When ZnTe (zinc telluride) in P6_3mc, no. 186 (at 1 GPa) is calculated with GGA-PBEsol (remark: without LO-TO splitting), the highest zone-center phonon is 206 cm-1. As measured, ZnTe (zinc blende, F-43m) at ambient pressure has a highest zone-centre phonon of 177 cm⁻¹ (single crystal, 300 K, off-resonance Raman).
We ran GGA-PBEsol on Pb3SnSe3Te in R3m, no. 160 (remark: without LO-TO splitting) and found that its highest zone-center phonon is 149 cm-1.
We ran GGA-PBEsol on AlB2N3 in Imm2, no. 44 (at 4 GPa) (remark: without LO-TO splitting) and found that its highest zone-center phonon is 959 cm-1.
We ran AM05 on B2 CoGa in Pm-3m (remark: without LO-TO splitting) and found that its highest zone-center phonon is 249 cm-1.
When HfIr2Ga in I4/mmm, no. 139 (-2.4% biaxial strain in the (001) plane, other dimensions held) is calculated with r²SCAN (remark: without LO-TO splitting), the highest zone-center phonon is 219 cm-1.
When Zn2GeTe4 in I-4, no. 82 is calculated with GGA-PBEsol (remark: without LO-TO splitting), the highest zone-center phonon is 234 cm-1.
When BaMgSbF in P4/nmm, no. 129 is calculated with r²SCAN (remark: without LO-TO splitting), the highest zone-center phonon is 290 cm-1.
When Ga3AlP2As2 in Fmm2, no. 42 (+1.8% shear strain between [010] and [001]) is calculated with r²SCAN (remark: without LO-TO splitting), the highest zone-center phonon is 418 cm-1.